Simulation summary

| formula | space group | case | method | mean atomic volume [Å^3/atom] | experiment |
|---|---|---|---|---|---|
| BaLiTeF | P4/nmm | - | GGA-PBEsol | 24.0 | - |
| Li3In | I4/mmm, No. 139 | - | PET-MAD-S 1.6 (machine-learned potential) | 18.3 | - |
| ZrAl | P4/mmm, No. 123 | uniaxial strain ε = +0.8% along [001] | MACE-MPA-0 (machine-learned potential) | 19.3 | - |
| LaNiAl3 | I4mm, No. 107 | - | revPBE | 19.8 | - |
| CaZn2Cu3 | Cmmm, No. 65 | uniaxial strain ε = +1.5% along [100] | SevenNet-0 (machine-learned potential) | 16.2 | - |
| ordered ZnS0.875Se0.125 | P3m1, No. 156 | at p = 10 GPa | GGA-PBEsol | 17.7 | - |
| ZrTi2VSi4 | Pmm2, No. 25 | - | LDA | 14.7 | - |
| goethite (HFeO2) | Pnma | +1% biaxial strain in the (010) plane | SevenNet-0 (machine-learned potential) | 9.0 | unstrained HFeO2 (Pnma): volume 8.63 Å³/atom (273 K, diffraction) |